Cd2SnPbAs4 in No. 121
functional: r²SCAN
atomic volume: 29.2 Å3/atom

InGa3AlN5 in R3m, -0.8% biaxial strain in the (0001) plane
functional: GGA-PBEsol
atomic volume: 11.8 Å3/atom

W2NbMo in No. 2
functional: HSE
atomic volume: 16.1 Å3/atom

NbMoGe2Si2 in No. 38
functional: HSE03
atomic volume: 14.7 Å3/atom

LaSc3 in No. 65
functional: BEEF-vdW
atomic volume: 27.1 Å3/atom

Au4In7Cu in No. 215
functional: PET-OMAD-S (machine-learned potential)
atomic volume: 22.3 Å3/atom

t-zirconia, uniaxial strain ∥ [001]: -1%
functional: PET-MAD-S 1.6+D3(BJ) (machine-learned potential)
atomic volume: 11.1 Å3/atom
experiment: unstrained ZrO2 (P42/nmc): volume = 11.16 Å³/atom (diffraction)

ZrTaC2 in P4mm
functional: r²SCAN
atomic volume: 12.0 Å3/atom

boron sulfide in No. 36, uniaxial strain ∥ [100]: +1%
functional: SevenNet-0 (machine-learned potential)
atomic volume: 15.5 Å3/atom
experiment: unstrained B2S3 (P21/c): volume = 20.04 Å³/atom (diffraction)

Y3Au2Ag in No. 123
functional: GGA-PBEsol
atomic volume: 22.6 Å3/atom

NaMg2AlS4 in No. 121, +2.4% (100) biaxial strain
functional: r2SCAN+D3(BJ)
atomic volume: 22.7 Å3/atom

Bi4SeTe5 in No. 166, uniaxial strain ∥ [1-100]: -0.8%
functional: r2SCAN+rVV10
atomic volume: 33.9 Å3/atom

Ag2InF5 in Immm
functional: LDA
atomic volume: 13.9 Å3/atom

Ti4C3O in No. 65
functional: GGA-PBEsol
atomic volume: 9.8 Å3/atom

Mg2Hg2SSe3 in No. 156
functional: vdW-DF-cx
atomic volume: 27.4 Å3/atom

MgTiCuZn in No. 216, +1% (110) biaxial strain
functional: SevenNet-l3i5 (machine-learned potential)
atomic volume: 15.7 Å3/atom

Fe2Co3Pt in No. 99
functional: r2SCAN+rVV10
atomic volume: 12.0 Å3/atom

SrRu2GeAs in No. 107
functional: HISS
atomic volume: 18.8 Å3/atom

YCu3P in No. 99
functional: mBEEF
atomic volume: 15.3 Å3/atom

GeSi3C3Sn in No. 160
functional: r2SCAN+SOC
atomic volume: 14.0 Å3/atom

Hf3ZrTi2Au3Cu3 in No. 35, uniaxial strain ∥ [001]: +2.4%
functional: r²SCAN
atomic volume: 17.4 Å3/atom

V2CuGa in Pmmm
functional: r²SCAN
atomic volume: 13.0 Å3/atom

Zn5GaSn in No. 123
functional: r²SCAN
atomic volume: 17.7 Å3/atom

ScGaN2 in No. 166, uniaxial strain ∥ [11-20]: +1.6%
functional: r²SCAN
atomic volume: 10.5 Å3/atom